Relaxed structures from a DFT study of InGaZnO4 (R3m) with Ta on 4% of the In sites (4.9×10²⁰ cm⁻³); crystal with Ga and Zn in separate layers, periodic array of neutral dopants, at the undoped r2SCAN lattice

They can include metastable forms, forms that only their symmetry keeps from distorting, and reference structures, such as a clean host or a free molecule. Many lattices were held, and may come from another functional.

A doped cell (25 Ga, 24 In, 100 O, 1 Ta and 25 Zn atoms), relaxed in r2SCAN on the undoped crystal's lattice:
175
Lattice="0 -9.557 -8.5883 8.2766 -4.7785 8.5883 -8.2766 -4.7785 8.5883" pbc="T T T"
Ga -1.671 -10.504 -6.111
Ga 1.65 -10.515 -6.073
Ga -0.02 -7.657 -6.055
O -0.03 -9.571 -6.014
O 1.654 -10.517 -4.117
O -1.822 -10.417 -4.069
O -0.04 -7.668 -4.067
In -4.987 -12.444 -3.055
In -1.634 -12.444 -3.055
In 1.666 -12.43 -3.059
In 4.966 -12.425 -3.06
In 0.028 -9.565 -3.055
In -1.649 -6.662 -3.055
Ta -3.311 -9.557 -2.959
In 3.316 -9.556 -3.038
In 1.66 -6.687 -3.018
In 0.004 -3.818 -3.038
O 3.304 -11.472 -1.997
O -0.036 -11.448 -2.009
O -3.311 -11.279 -1.968
O -1.819 -8.696 -1.968
O 1.638 -8.609 -1.974
O -0.016 -5.745 -1.974
Zn 0.01 -11.474 -0.016
Zn 3.309 -11.473 -0.041
Zn 1.659 -8.605 -0.001
Zn 4.966 -8.609 -0.006
Zn -0.001 -5.729 -0.001
Zn 3.31 -5.735 -0.004
Zn 1.648 -2.863 -0.006
Zn -3.311 -11.466 0.066
Zn -4.964 -8.602 0.066
Zn -1.657 -8.602 0.066
O -4.974 -12.414 0.545
O -1.647 -12.414 0.545
O 4.966 -12.416 0.525
O -0.005 -9.569 0.545
O -1.668 -6.688 0.545
O 1.648 -6.694 0.547
O 1.667 -12.431 0.564
O -3.311 -9.557 0.579
O 3.309 -9.581 0.554
O -0.022 -3.812 0.554
O 4.966 -14.336 2.428
Ga -3.311 -15.288 2.518
Ga 0.005 -15.294 2.515
Ga 3.326 -15.282 2.477
O -4.973 -14.334 2.498
O -1.648 -14.334 2.498
Ga -4.977 -12.427 2.536
Ga -1.645 -12.427 2.536
Ga 1.676 -12.436 2.533
Ga 4.966 -12.442 2.477
O -6.646 -11.483 2.528
O -3.311 -11.477 2.501
O 0.025 -11.483 2.528
Ga -6.629 -9.565 2.536
Ga 0.008 -9.565 2.536
Ga 3.315 -9.56 2.515
Ga 6.617 -9.56 2.515
O -4.973 -8.597 2.501
O -1.648 -8.597 2.501
O 1.657 -8.609 2.498
O 4.966 -8.604 2.498
Ga -4.963 -6.679 2.536
Ga -1.658 -6.679 2.536
Ga 1.653 -6.691 2.518
Ga 4.966 -6.689 2.51
O -3.311 -5.706 2.528
O -0.005 -5.729 2.499
O 3.308 -5.736 2.493
Ga -3.311 -3.799 2.533
Ga 0 -3.817 2.515
Ga 3.312 -3.823 2.51
O 1.653 -2.866 2.498
O 1.685 -14.35 2.574
O 3.338 -11.487 2.574
O 6.594 -11.487 2.574
Ga -3.311 -9.557 2.556
O -1.658 -2.834 2.574
O -3.311 -15.286 4.47
O 0.001 -15.295 4.472
O 3.477 -15.195 4.519
O 4.966 -12.616 4.519
O -4.972 -12.423 4.488
O -1.649 -12.423 4.488
O 1.695 -12.447 4.522
O -6.624 -9.563 4.488
O -3.311 -9.557 4.49
O 0.002 -9.563 4.488
O 3.315 -9.556 4.472
O 6.617 -9.556 4.472
O -4.962 -6.685 4.488
O -1.659 -6.685 4.488
O 1.651 -6.693 4.47
O 4.966 -6.687 4.461
O -3.311 -3.777 4.522
O 0.003 -3.82 4.472
O 3.313 -3.824 4.461
In -0.011 -17.209 5.529
In 1.628 -14.344 5.533
In 3.304 -11.44 5.533
In 4.966 -8.589 5.529
In 3.312 -5.734 5.528
In 6.62 -5.734 5.528
In -1.661 -14.335 5.55
In -3.311 -11.469 5.567
In -0.005 -11.466 5.57
In -4.967 -8.601 5.567
In -1.655 -8.601 5.567
In 1.652 -8.597 5.55
In -6.623 -5.74 5.55
In -3.311 -5.739 5.57
In 0.002 -5.74 5.55
O -1.649 -16.25 6.591
O 1.691 -16.226 6.579
O 3.475 -13.474 6.62
O -3.311 -13.386 6.615
O 0.017 -13.388 6.615
O 4.966 -10.554 6.579
O -4.967 -10.513 6.616
O -1.654 -10.513 6.616
O 1.671 -10.524 6.615
O -6.627 -7.643 6.615
O -3.311 -7.644 6.616
O 0.005 -7.643 6.615
O 3.317 -7.65 6.591
O 6.615 -7.65 6.591
O -4.964 -4.76 6.615
O -1.657 -4.76 6.615
O 1.655 -4.771 6.591
O 4.966 -4.779 6.588
Zn -1.653 -16.252 8.547
Zn 3.316 -7.645 8.547
Zn 6.616 -7.645 8.547
Zn 1.659 -4.774 8.547
Zn 4.966 -4.779 8.545
Zn 1.645 -16.253 8.573
Zn -0.004 -13.383 8.587
Zn -1.654 -10.513 8.584
Zn 1.657 -10.508 8.587
Zn 4.966 -10.501 8.573
Zn -3.311 -7.645 8.584
Zn 0.007 -7.642 8.582
Zn -4.971 -4.78 8.587
Zn -1.65 -4.78 8.587
O -1.653 -14.36 9.143
O 1.66 -14.347 9.134
O -3.311 -11.476 9.131
O 0.007 -11.473 9.135
O 3.323 -11.466 9.134
O -4.973 -8.597 9.131
O -1.649 -8.597 9.131
O 1.677 -8.591 9.143
O -6.641 -5.72 9.143
O -3.311 -5.726 9.135
O 0.02 -5.72 9.143
O 3.304 -5.738 9.114
O 6.628 -5.738 9.114
O -0.012 -17.209 9.152
O 4.966 -8.588 9.152
O -0.002 -13.387 11.087
Ga 0.002 -11.47 11.107
O -1.652 -10.514 11.082
O 1.661 -10.507 11.087
Ga -1.656 -8.602 11.098
Ga 1.656 -8.596 11.103
O -3.311 -7.642 11.082
O 0.003 -7.644 11.086
O 3.313 -7.613 11.162
O -1.657 -8.603 13.05
O 0.005 -11.471 13.058
O 1.653 -8.598 13.06
O 0 -9.55 15.179
Zn -0.003 -9.553 17.135
